Calculated properties

compound  symmetry  case  functional  remark  result  measured
Sr3Y2Ge3O12 garnet  -  -  r2SCAN meta-GGA  -  modulus of rigidity (G) 56 GPa; Young's modulus of elasticity 145 GPa  -
orthorhombic ordered In0.5Ga0.5O  Ima2  temperature: 300, grain: 20  Boltzmann equation in the hybrid HSE06  -  average κL at 300 K (HSE06, BTE) 1.43 W m⁻¹ K⁻¹; lattice thermal conductivity along the least conductive direction at 300 K (BTE, HSE06) 1.26 W m⁻¹ K⁻¹; κL anisotropy (max/min) at 300 K from the HSE06 phonon BTE 1.32; mean relative phonon linewidth at 300 K (BTE, HSE06) 7.74 %; wave-like tunneling fraction of κL at 300 K from the Boltzmann transport equation with HSE06 22.28 %; directionally averaged HSE06 κL at 300 K with 20 nm grains 0.989 W m⁻¹ K⁻¹  -
LaMoO3  Pnma  temperature: 300  Boltzmann equation in r2SCAN+U  without scattering by spins  average κ_lat (r2SCAN+U, 300 K) 5.20 W m⁻¹ K⁻¹; lowest directional κL at 300 K (r2SCAN+U, phonon BTE) 4.98 W m⁻¹ K⁻¹; κL,max/κL,min at 300 K from the r²SCAN+U phonon BTE 1.08  -
monoclinic Li2B2S5  C2/c  -  r2SCAN+rVV10  -  total magnetic moment per atom 0.00 μB per atom  -
monoclinic strontium hexahydroxozincate (Sr2Zn(OH)6)  P2_1/c  -  the Bethe-Salpeter equation for an X-ray absorption spectrum (on r2SCAN's bands)  at one of O's 3 sites  σ_abs at the first O K-edge XAS peak (BSE) 2.37 Mb  -
BaCdSbF  P4/nmm  -  r2SCAN+rVV10  -  r2SCAN phonon thermal conductivity in the a direction at 300 K from Boltzmann transport theory 2.87 W m⁻¹ K⁻¹; b-axis lattice thermal conductivity at 300 K from the Boltzmann transport equation with r2SCAN 2.87 W m⁻¹ K⁻¹; r2SCAN BTE lattice thermal conductivity along c at 300 K 1.77 W m⁻¹ K⁻¹; Λ50 at 300 K (phonon BTE, r2SCAN) 31.7 nm; isotropic average of the lattice thermal conductivity tensor at 300 K without isotopic disorder (phonon Boltzmann equation, r2SCAN meta-GGA) 2.51 W m⁻¹ K⁻¹; 4-phonon to total scattering rate ratio for heat-carrying modes (phonon BTE, r2SCAN, 300 K) 8.7 %  -
InSbS  Pnma  -  HSE06 hybrid DFT  -  calculated Eg (direct) 1.80 eV  -
Ti3Ni4P4  Pm  -  r2SCAN meta-GGA  -  atomic volume 13.1 Å^3/atom  -
tetragonal iron(III) oxyfluoride (FeOF)  P4_2/m  -  r2SCAN+U, at 300 K with vibrations  -  finite-temperature volume V at 300 K (r²SCAN+U, vibrations included) 11.05 Å^3/atom  -
cubic trisodium oxybromide (Na3OBr)  Pm-3m  -  r2SCAN meta-GGA  -  atomic volume 18.7 Å^3/atom  -
tetragonal BaZrN2  P4/nmm  -  a thermal average over PBEsol's bands (fitted to HSE06's, with spin-orbit coupling)  -  valence-band conductivity effective mass based on HSE06 bands 0.683 m₀  -
rhombohedral Y4TeS2  R-3m  -  r2SCAN+rVV10  -  principal plasma energy ratio ħω_p,mid/ħω_p,max 1; total solar absorptance of a smooth, flat surface 48 %; daylight transmittance at a film thickness of 10 nm 36 %; Q_LSP (−ε′/ε″) at 633 nm 0.00; R(633 nm) 50 %; reflectance contrast between polarisations at 633 nm 6 points  -
cubic HfRh3  Pm-3m  (111) surface  r2SCAN meta-GGA  -  surface formation energy 2.32 J/m2  -
orthorhombic Ba2Cu3O5  Cmmm  -  HSE06 hybrid DFT  without scattering by spins  κph(300 K) along a from HSE06 Boltzmann transport calculations 6.75 W m⁻¹ K⁻¹; κph,b (300 K, HSE06 BTE) 5.09 W m⁻¹ K⁻¹; lattice thermal conductivity along the c axis at 300 K (BTE, HSE06) 3.15 W m⁻¹ K⁻¹; directionally averaged lattice thermal conductivity κL of the isotopically pure crystal at 300 K from the HSE06 phonon BTE 5.02 W m⁻¹ K⁻¹; κL along the highest-κL direction (BTE, HSE06, 300 K) 6.75 W m⁻¹ K⁻¹  -
Sc3SeS2  Immm  -  r2SCAN meta-GGA  -  width of the transparency window above the lowest plasmon 0.69 eV; hyperbolic bandwidth 0.00 eV; chroma in the L*a*b* color space 48; lightness index L* 79.8; red–green coordinate a* -2; CIELAB yellow-blue coordinate b* 48  -
hexagonal Ba2NiRuO6  P6_3/mmc  -  r2SCAN meta-GGA  -  B0 119 GPa  -
trigonal Bi4SnTe7  P-3m1  -  HSE06+D3  -  total magnetic moment per atom 0.00 μB per atom  -
cubic ErTl  Pm-3m  -  r2SCAN meta-GGA  -  intrinsic coherence length ξ0 from r²SCAN 3224 nm; London magnetic penetration depth of the defect-free crystal from r2SCAN 49 nm; λep⟨(ħω)²⟩ with the r²SCAN functional 30 meV²; ω_log (r2SCAN) 7.0 meV  -
monoclinic LaMoO4  P2_1/c  -  r2SCANh  -  calculated Eg (direct) 1.38 eV; ρ_calc 6.21 g cm⁻³; decomposition energy ΔEd (compound minus competing phases) 72 meV/atom  -
monoclinic ordered CuGaTe1.5Se0.5  C2  -  HSE06 hybrid DFT  -  calculated VBM–CBM gap 1.28 eV  -
orthorhombic ZnZr6N4  Cmcm  -  r2SCAN meta-GGA  -  formation energy -1.51 eV per atom  -
monoclinic YMo2SbO9  C2/c  -  HSE06 hybrid DFT  -  calculated Eg (direct) 4.21 eV  -
CaAl2Se2S2  R-3m  -  r2SCAN+rVV10  -  total magnetic moment per atom 0.00 μB per atom  -
AgCd2InS4  Pmn21  -  r2SCAN meta-GGA  -  atomic volume 25.0 Å^3/atom  -
Sr2MgWO6  I4/m  gap: G0W0, wavelength: 365, thickness: 500  G0W0@r2SCAN  -  calculated G0W0 band gap to which the spectrum is shifted 5.07 eV  band gap 3.6 eV (powder, diffuse reflectance)
Ti4ON3  Pm-3m  -  r2SCAN meta-GGA  -  atomic volume 9.5 Å^3/atom  -
zinc orthosilicate phase II  -  (110) surface  r2SCAN+rVV10  -  ionization potential 7.74 eV  -
Ba3GaN3  P63/m  temperature: 900, bands: hse06, doping: 19  Boltzmann transport with scattering in proportion to the density of states (r2SCAN's bands fitted to HSE06's, with spin-orbit coupling)  -  thermoelectric power for 10¹⁹ electrons/cm³ at 900 K in the DOS scattering model -239 μV/K; p-type Seebeck coefficient S (10¹⁹ cm⁻³, 900 K, DOS-proportional scattering) 509 μV/K  -
cubic ordered Hf0.5Zr0.5W2  F-43m  -  r2SCAN meta-GGA  -  atomic volume 18.4 Å^3/atom  -
orthorhombic Sc12Ni5Sb  Immm  -  r2SCAN meta-GGA  -  formation energy -0.44 eV per atom  -
monoclinic YBiO4  P2_1/c  -  r2SCAN meta-GGA  -  ρ_calc 7.66 g cm⁻³; decomposition energy ΔEd (compound minus competing phases) -11 meV/atom; E_coh per atom 5.17 eV per atom  -
Sc12MgNi6  Im-3  -  r2SCAN meta-GGA  -  hyperbolic bandwidth 0.00 eV; chroma in the L*a*b* color space 3; lightness index L* 79; red–green coordinate a* -2; CIELAB yellow-blue coordinate b* 2; plasma energy (minimum over polarisation directions) 1.55 eV  -